DFT results

Sc9B (space group #182) by r2SCAN -> average volume per atom 24 Å3/atom
Sn2SrSe5 (space group #15) by r2SCAN -> average volume per atom 29 Å3/atom
MnSnO6H6 (space group #148) by r2SCAN+rVV10 -> average volume per atom 9 Å3/atom
Al6Cr8Th3YC6 (space group #8) by r2SCAN -> average volume per atom 15 Å3/atom
V3Cu2O6 (space group #2) by r2SCAN+U -> average volume per atom 12 Å3/atom
UBi2O6 (space group #14) by r2SCAN -> average volume per atom 15 Å3/atom
CrTeI (space group #160) by r2SCAN+rVV10 -> average volume per atom 30 Å3/atom
TaS3 (space group #11), nonmagnetic calculation by r2SCAN -> average volume per atom 20 Å3/atom; vs experiment: TaS3 (C2/m): volume 19.46 Å³/atom (293 K, diffraction)
TiCrCuO4 (space group #157) by r2SCAN+U -> average volume per atom 11 Å3/atom
Ni5Mn4Al6Ge3O24 (space group C2/m) by r2SCAN -> average volume per atom 10 Å3/atom
InZn2O4 (space group #10) by r2SCAN -> average volume per atom 13 Å3/atom
WMnZn2S6 (space group #1) by r2SCAN+rVV10 -> average volume per atom 19 Å3/atom
VMo2N3 (space group P21/m), no spin by r2SCAN -> average volume per atom 10 Å3/atom
Rh2SrGe4 (space group #62) by r2SCAN -> average volume per atom 19 Å3/atom
NiB3 (space group Fmmm) by r2SCAN -> average volume per atom 8 Å3/atom
AuMoTaTi (space group #129) by r2SCAN -> average volume per atom 17 Å3/atom
Mo8Ni3N12 (space group #149) by r2SCAN -> average volume per atom 10 Å3/atom
PuCmFe4 (space group #166) by r2SCAN -> average volume per atom 16 Å3/atom
ScMnN2 (space group #14) by r2SCAN -> average volume per atom 11 Å3/atom
CdInSiO4F (space group P212121), no spin by r2SCAN -> average volume per atom 12 Å3/atom
Ga2HfTaN5 (space group Pmn21) by r2SCAN -> average volume per atom 12 Å3/atom
FeY (space group #63) by r2SCAN -> average volume per atom 22 Å3/atom
MnFe3Si4 (space group R3) by r2SCAN -> average volume per atom 11 Å3/atom
cubic perovskite MoBaO3 by r2SCAN -> average volume per atom 13 Å3/atom